First-principles data

formula & symmetry & system & theory & calculated band gap [eV] & expt. \\
\hline
Lu2Co3Si5 & Ibam & - & PBE & 0.00 & - \\
ordered Sc$_{0.5}$Ga$_{0.5}$N & R$\bar{3}$m & fixed ScInN$_{2}$ cell & PBE & 1.45 & - \\
In$_{2}$O$_{3}$ & P$\bar{3}$m1 & - & HSE06@PBE & 1.88 & In2O3 (Ia-3): optical gap = 3.7 eV (roughly, the onset of strong absorption, above a weak onset, at an unstated temperature) \\
CO2 & P6222 & - & B3LYP & 8.75 & - \\